First-principles data

* Sn2AgIn2 in P3m1: BLYP mean atomic volume 31 Å³/atom
* In3Ba3Ge2SbO14 in P321: r²SCAN mean atomic volume 16 Å³/atom
* HfSiCSn in P3m1: MACE-MPA-0 (machine-learned potential) mean atomic volume 19 Å³/atom
* double perovskite Ba2YSbO6 in Fm-3m: HSE06 mean atomic volume 15 Å³/atom
* Mn2NiSr in R3m: PET-OMat-S (machine-learned potential) (remark: not the ground state) mean atomic volume 22 Å³/atom
* H4SnP2F2 in C2/m, (001) biaxial strain, ε = -1%: HSE06+D3(BJ) mean atomic volume 14 Å³/atom
* Pb2SnCGe2 in I-4m2: r²SCAN+rVV10 mean atomic volume 26 Å³/atom
* Na2CsSbSeS3 in Cm: r²SCAN mean atomic volume 31 Å³/atom
* Cu2InBTe4 in I-4: HSE06 mean atomic volume 26 Å³/atom
* CdRuPdIn in F-43m: PBEsol mean atomic volume 16 Å³/atom
* RhY in P6_3/mmc: HSE06 mean atomic volume 22 Å³/atom; vs experiment: RhY (Pm-3m): volume = 19.77 Å³/atom (diffraction)
* PdLaAs in F-43m: PBEsol mean atomic volume 23 Å³/atom
* SrMg2Sb2O8 in R-3: r²SCAN+D3(BJ) mean atomic volume 13 Å³/atom
* W3Si2 in P4/mbm: r²SCAN mean atomic volume 14 Å³/atom
* h-BN-type magnesium monoxide, at p = 2 GPa: r²SCAN+D4 mean atomic volume 11 Å³/atom; vs experiment: MgO (Fm-3m) at ambient pressure: volume = 9.34 Å³/atom (diffraction)
* 2H-niobium(IV) selenide: HSE06+D3(BJ) mean atomic volume 21 Å³/atom; vs experiment: volume = 21.44 Å³/atom (diffraction)
* Cd3SSeTe in P3m1: PBEsol mean atomic volume 23 Å³/atom
* Ir2CaSiGe in I4mm, (100) biaxial strain, ε = +1%: MS1 mean atomic volume 17 Å³/atom
* TaCrF6 in Fm-3m: r²SCAN+rVV10 mean atomic volume 17 Å³/atom
* ordered Sr0.25Ca0.75Ge in Cm, uniaxial strain ε = +1% along [100]: HSE12s mean atomic volume 26 Å³/atom
* ordered Si0.5Ge0.125Sn0.375 in Pmm2: PET-OMAD-S (machine-learned potential) mean atomic volume 25 Å³/atom
* Zn4AgAu3 in R-3m: HSE03 mean atomic volume 16 Å³/atom
* BaSr2Au3O6 in C2/m: PBEsol mean atomic volume 20 Å³/atom
* FeIr2Cd3 in P4/mmm: r²SCAN (remark: not the ground state) mean atomic volume 16 Å³/atom